With LDA, we obtain for trigonal ordered In0.5Ga0.5N [No. 156] a cell parameter a of 3.324 angstrom and a c-axis lattice parameter of 5.460 angstrom.

With PBE+D3(BJ), we obtain for monoclinic BiSbSeTe2 [No. 10] a cell parameter a of 7.363 angstrom, a cell length b of 4.242 angstrom, a c-axis lattice parameter of 10.15 angstrom, a calculated density of 7.177 g/cm3, a mean nearest-neighbour distance of 3.006 angstrom and a conventional unit cell angle β of 104.0 degrees.

In experiments on CdSe (F-43m), a = 6.05 Å (sphalerite, 298 K). Calculations on zinc-blende CdSe [No. 216] with GGA-PBE yield a cell parameter a of 6.201 angstrom.

With r²SCAN, we obtain for Zr substituting for Ti in TiNbB2 [Amm2] (1 in 7) a cell parameter a of 3.110 angstrom, a cell length b of 3.309 angstrom, a c-axis lattice parameter of 8.714 angstrom, an average of the 7 shortest interatomic distances from the doping site of 2.475 angstrom and a volume change per atom of 1.932 %.

With GGA-PBE, we obtain for monoclinic PdNi7Ge4Si4 [No. 6] a cell parameter a of 5.814 angstrom, a cell length b of 3.399 angstrom, a c-axis lattice parameter of 10.81 angstrom and a conventional unit cell angle β of 90.07 degrees.

Calculations on monoclinic ordered Mg0.8Zn0.2O [No. 12] with GGA-PBEsol yield a cell parameter a of 9.900 angstrom, a cell length b of 2.989 angstrom, a c-axis lattice parameter of 7.312 angstrom and a conventional unit cell angle β of 119.5 degrees.

With GGA-PBEsol, we obtain for Au_Ni in half-Heusler NiZnSb (1 out of 8) a cell parameter a of 5.918 angstrom, an average of the 8 shortest interatomic distances from the doping site of 2.695 angstrom and a volume change per atom of 3.195 %.

With GGA-PBEsol, we obtain for tetragonal Al2Sc5N7 [No. 119] a cell parameter a of 3.329 angstrom and a c-axis lattice parameter of 33.12 angstrom.

Calculations on tetragonal ordered Hf0.75Ti0.25O2 [No. 121] with GGA-PBEsol yield a cell parameter a of 4.984 angstrom and a c-axis lattice parameter of 10.29 angstrom.

Measurements on InSb (P63mc) find a = 4.571, c = 7.522 Å (nanostructure, X-ray diffraction). Measurements on InSb (cubic -43m, F-43m) find a density of 5770 kg/m³. Calculations on wurtzite InSb with GGA-PBEsol yield a cell parameter a of 4.598 angstrom, a c-axis lattice parameter of 7.571 angstrom, a calculated density of 5.667 g/cm3, a mean nearest-neighbour distance of 2.821 angstrom and an average distance from Sb to its 4 nearest neighbors of 2.824 angstrom.

In the lab, InN (F-43m) shows a = 4.98 Å (3C, 298 K). With r²SCAN, we obtain for cubic InN [No. 216] a cell parameter a of 5.004 angstrom.

With GGA-PBEsol, we obtain for monoclinic ordered In0.25Ga0.75P [No. 8] a cell parameter a of 13.00 angstrom, a cell length b of 3.915 angstrom, a c-axis lattice parameter of 6.800 angstrom, a calculated density of 4.363 g/cm3, a mean nearest-neighbour distance of 2.369 angstrom and a conventional unit cell angle β of 99.92 degrees.

Calculations on Se_Cl in alpha-MgCl2 [No. 166] (12.5% Se-doped, under +2% (0001) epitaxial strain) with PBE+D3(BJ) yield a cell parameter a of 3.689 angstrom, a c-axis lattice parameter of 17.07 angstrom, an average of the 3 shortest interatomic distances from the doping site of 2.629 angstrom and a volume change per atom of -1.583 %.

Calculations on orthorhombic PtNiCu2 [No. 25] with GGA-PBEsol yield a cell parameter a of 2.624 angstrom, a cell length b of 3.584 angstrom, a c-axis lattice parameter of 5.163 angstrom, a calculated density of 13.03 g/cm3, a mean nearest-neighbour distance of 2.514 angstrom and a smallest interatomic separation of 2.481 angstrom.

With GGA-PBEsol, we obtain for Al substituting for Sn (site 6 of 7) in Sn7Si5 [P3m1] (14.3% Al) a cell parameter a of 4.165 angstrom, a c-axis lattice parameter of 21.57 angstrom, an average of the 4 shortest interatomic distances from the doping site of 2.648 angstrom and a volume change per atom of -3.374 %.

Experimentally, Mn2V2O7 (C2/m) has a = 6.71, b = 8.726, c = 4.97 Å (on the paper's own axes). Calculations on β-Mn2V2O7 [C2/m] with GGA-PBE (remark: not the ground state) yield a cell parameter a of 6.440 angstrom, a cell length b of 8.740 angstrom and a c-axis lattice parameter of 5.051 angstrom.

Experiment gives AgCrS2 (R3m) a = 3.496, c = 20.53 Å (diffraction). Calculations on rhombohedral AgCrS2 [No. 160] with GGA-PBEsol yield a cell parameter a of 3.475 angstrom and a c-axis lattice parameter of 20.00 angstrom.

With PBE+D3(BJ), we obtain for monoclinic ordered BiSbSe1.5Te1.5 [No. 8] a cell parameter a of 19.64 angstrom, a cell length b of 4.206 angstrom, a c-axis lattice parameter of 7.282 angstrom, a calculated density of 7.127 g/cm3, a mean nearest-neighbour distance of 2.922 angstrom and a conventional unit cell angle β of 97.14 degrees.

With GGA-PBEsol, we obtain for W_Nb (site 2 of 2) in trigonal Ta2NbVN4 [No. 156] (doped with 25% tungsten) a cell parameter a of 2.907 angstrom, a c-axis lattice parameter of 21.72 angstrom, an average of the 6 shortest interatomic distances from the doping site of 2.150 angstrom and a volume change per atom of -0.277 %.

Calculations on Cu_Mn in monoclinic MnHgSe2 [No. 8] (1 out of 8) with GGA-PBE yield a cell parameter a of 7.362 angstrom, a cell length b of 4.243 angstrom, a c-axis lattice parameter of 7.379 angstrom, an average of the 4 shortest interatomic distances from the doping site of 2.464 angstrom and a volume change per atom of -1.504 %.

With GGA-PBE, we obtain for N_O (next to 2 Hf) in orthorhombic GeHf2O6 [No. 21] (doped with 16.7% nitrogen) a cell parameter a of 6.095 angstrom, a cell length b of 10.18 angstrom, a c-axis lattice parameter of 6.596 angstrom, an average of the 2 shortest interatomic distances from the doping site of 2.028 angstrom and a volume change per atom of 2.536 %.

Calculations on trigonal ordered Sn0.125Ge0.625Si0.25 [No. 156] with GGA-PBE yield a cell parameter a of 4.099 angstrom and a c-axis lattice parameter of 13.44 angstrom.

With GGA-PBE, we obtain for Pb_Bi in monoclinic BiSb [No. 11] (doped with 6.25% lead) a cell parameter a of 4.825 angstrom, a cell length b of 4.458 angstrom, a c-axis lattice parameter of 6.478 angstrom, an average of the 6 shortest interatomic distances from the doping site of 3.288 angstrom and a volume change per atom of -0.244 %.

Calculations on monoclinic Pb3Sn3S3Te2Se [No. 8] with GGA-PBEsol yield a cell parameter a of 7.405 angstrom, a cell length b of 12.82 angstrom and a c-axis lattice parameter of 7.392 angstrom.